Calculated properties

double perovskite Ca$_2$NiO$_6$Os by GGA-PBE → magnetic moment per atom 0.0 Bohr magnetons per atom [experiment: saturation moment per atom = 0.048 μB (powder, 5 K, SQUID hysteresis loop to 5 T)]
Na3CoO4 in P-1 by r²SCAN → E$_{form}$ -1.4 eV/atom
CrMoO$_6$V in P4$_2$nm by r2SCAN+U → magnetic moment per atom 0.6 Bohr magnetons per atom
double perovskite Ba$_2$LuO$_6$Ta by r²SCAN → negative of the energy of reaction with solid silicon 0.60 eV per Si atom, first-step silicon uptake by weight of starting material 7.2 %
O$_3$SiV in R$\bar{3}$ by r2SCAN linear response, Monte Carlo → T_N (linear response) 644 K
VMo in Cmmm by r²SCAN → bulk modulus B 235 GPa
F$_7$K$_2$Mg$_2$Rb in I4/mmm by r²SCAN → magnetic moment per atom 0.0 Bohr magnetons per atom
AlEuF$_5$ in C2/c by GGA-PBE → E$_{form}$ -3.6 eV/atom
CoCsF$_6$K in F$\bar{4}$3m by r²SCAN → cell volume per atom 18 Å³/atom
PdCrF6 in P-1 by r2SCAN+U → magnetic moment per atom 0.0 Bohr magnetons per atom
Hf$_3$N$_8$Zr$_3$ in R$\bar{3}$m by HSE06 → calculated bandgap 1.7 eV
Hg$_5$Li$_8$Sm$_3$ in C2 by r²SCAN → density 7.56 g/cm^3, total density of states (TDOS) at E$_F$ 0.503 per eV per atom
B2O3 in I4122 by r²SCAN → magnetic moment per atom 0.0 Bohr magnetons per atom
AgF$_7$KV in Imma by r2SCAN+U → density 3.13 g/cm^3, decomposition energy (negative if stable) 35 meV atom⁻¹
Ca$_2$O$_4$Ti in Fd$\bar{3}$m, (100) facet by r²SCAN → E$_{vac}$ − E$_{VBM}$ 5.8 eV
NdRe$_2$Si$_2$ in I4/mmm by r²SCAN → E$_{form}$ -0.5 eV/atom